DFT results

MgZn3S2Te2 in R3m / vdW-DF-cx / ΔH_f: -0.7 eV/atom
CaLaCu4 in Imm2 / HISS / DOS near E_F (about ±0.2 eV): 0.429 states/eV per atom
Ca2RhAgGa in Imm2 / DFT (PBEsol) / ΔH_f: -0.5 eV/atom
Ba2SeH2 in I4/mmm / DFT-LDA / CBM effective mass: 0.44 mₑ
ordered Sc0.75Al0.25N in Pm-3m, at 10 GPa / DFT (PBEsol) / mean atomic volume: 10 Å^3/atom
Zn2HfO4 in Fd-3m / r2SCAN meta-GGA / cell parameter a: 8.659 Å / ρ: 7.637 g/cm^3 / average nearest-neighbor distance: 2.006 Å
InGaO3 in R3c, (0001) plane strained biaxially by -0.75% / DFT (PBEsol) / mean atomic volume: 11 Å^3/atom; vs observed: unstrained InGaO3 (P63/mmc): volume 11.42 Å³/atom (diffraction)
ScNbCo4 in F-43m / r2SCAN meta-GGA / mean atomic volume: 13 Å^3/atom
MnAu4 in C2/m / HSE06 hybrid DFT (remark: not the ground state) / mean atomic volume: 17 Å^3/atom
Sc3ZrAs2 in P-4m2 / r2SCAN meta-GGA / ρ_0λ along c: 43.96 10⁻¹⁶ Ω m²
Ti2AgCu in P4mm / r2SCAN+SOC / DOS near E_F (about ±0.2 eV): 0.562 states/eV per atom / average electron speed at the Fermi level: 3.843 10⁵ m/s
lithium orthotantalate in I-42m, same cell size and shape as Li3VO4 / AM05 / min. optical phonon freq. at Γ (imag. as negative): 244.9 cm^-1
IrNi2ZnB in P4/mmm / HSE06 hybrid DFT / calculated E_g: 0.0 eV
Co6In2CN in Fm-3m / r2SCAN meta-GGA / ΔH_f: 0.0 eV/atom
NiInSn in I4/mmm / HSE06 hybrid DFT / bulk modulus B_0: 90 GPa
NaLi2BiBr6 in R-3, (0001) plane strained biaxially by +2.25% / AM05 / direction-averaged optical dielectric constant: 3.686 / zero-frequency electronic refractive index (directional average): 1.920 / optical anisotropy Δn (n_e − n_o): -0.189
Sc3In2AgSe8 in R3m / r2SCAN meta-GGA / CBM effective mass: 0.15 mₑ
LaPtGe2Al in I4mm / SevenNet-l3i5 (machine-learned potential) / bulk modulus B_0: 96 GPa
La2CaSnO6 in R-3 / PET-OMAD-S (machine-learned potential) / elastic modulus C44: 54.50 GPa / ν_H: 0.285 / polycrystalline P-wave velocity: 5.652 km/s / polycrystalline shear wave velocity: 3.100 km/s / Debye temperature derived from elastic moduli: 421.5 K
Sb2O3 in Pccn / r2SCAN+D3(BJ) (remark: doubtful: it includes the strain energy of another functional's geometry) / ΔH_f: -1.4 eV/atom; vs observed: formation enthalpy -1.462 eV/atom (orthorhombic, 298 K)
copper indium sulfide in Pmn21 / rev-vdW-DF2 / mean atomic volume: 22 Å^3/atom; vs observed: CuInS2 (I-42d): volume 21.22 Å³/atom (diffraction)
CaYIrRh3 in R3m, shear strain of +2.4% between the [0001] and [1-100] directions / r2SCAN meta-GGA / min. optical phonon freq. at Γ (imag. as negative): 84.79 cm^-1
CuPt-type PdAg / r2SCAN meta-GGA / ab-plane electron-phonon resistivity at 300 K: 3.381 uOhm cm / phonon-limited electrical resistivity ρ_c at 300 K: 2.193 uOhm cm / e-ph coupling constant: 0.135 / mean free path l_e of conduction electrons at 300 K: 46.44 nm
Au2AgZn in P4mm / r2SCAN meta-GGA / in-plane ρ_0 × λ (⊥ c): 9.124 10⁻¹⁶ Ω m² / ρ_0λ along c: 10.24 10⁻¹⁶ Ω m²